1. Al3As4Ga2P (R3m, No. 160): r²SCAN electron effective mass 0.35 m₀
2. HfIrCu (Cmcm): PET-MAD-S 1.6 (machine-learned potential) Voigt–Reuss–Hill shear modulus 66.07 GPa, E_Hill 177.0 GPa, Hill-averaged Poisson ratio 0.340, isotropic aggregate VP 4.263 km s⁻¹, transverse sound velocity vt of the polycrystalline aggregate 2.099 km s⁻¹, Debye temperature from elastic constants 278.3 K
3. ScCoAl5 (P4/mmm): r²SCAN formation energy per atom -0.49 eV per atom
4. diindium trioxide (Pbcn, No. 60): r²SCAN volume 12.3 Å³/atom; vs experiment: In2O3 (R-3c): volume 12.61 Å³/atom (diffraction)
5. VPd3 (Pm-3m), +2.4% biaxial strain in the (111) plane: GGA-PBEsol (remark: not the ground state) min. optical phonon freq. at Γ (imag. as negative) 116.8 cm⁻¹
6. zinc telluride (P6_3mc, No. 186): GW (G0W0 from r²SCAN) calculated band gap 2.42 eV; vs experiment: ZnTe (F-43m): band gap 2.3 eV (bulk)
7. MgHgZn2S4 (magnesium mercury zinc sulfide) (I-42m, No. 121), on the lattice of MgHgZn2Se4: HSE06 calculated band gap 2.14 eV
8. intermetallic SrMg2InAl (I4mm, No. 107): GGA-PBEsol basal-plane ρλ 14.34 10⁻¹⁶ Ω m², ρλ along the c-axis 15.01 10⁻¹⁶ Ω m², Hill-averaged Poisson ratio 0.369
9. Ti2ZrC (C2/m): HSE06 near-Fermi-level density of states (DOS, window half-width ≈ 0.2 eV) 0.648 states/eV per atom, Voigt–Reuss–Hill shear modulus 50.15 GPa, E_Hill 132.8 GPa, Hill-averaged Poisson ratio 0.324, isotropic aggregate VP 6.016 km s⁻¹, transverse sound velocity vt of the polycrystalline aggregate 3.068 km s⁻¹
10. LuAuTe2 (R-3m): HSE06 volume 36.2 Å³/atom
11. intermetallic RuPtNiAl3 (P4mm, No. 99): r²SCAN near-Fermi-level density of states (DOS, window half-width ≈ 0.4 eV) 0.292 states/eV per atom
12. Cl6HgKNaPb (R3, No. 146): LAK enthalpy of mixing ΔH_mix from the R3 end members K2PbHgCl6 and Na2PbHgCl6 6.570 meV per atom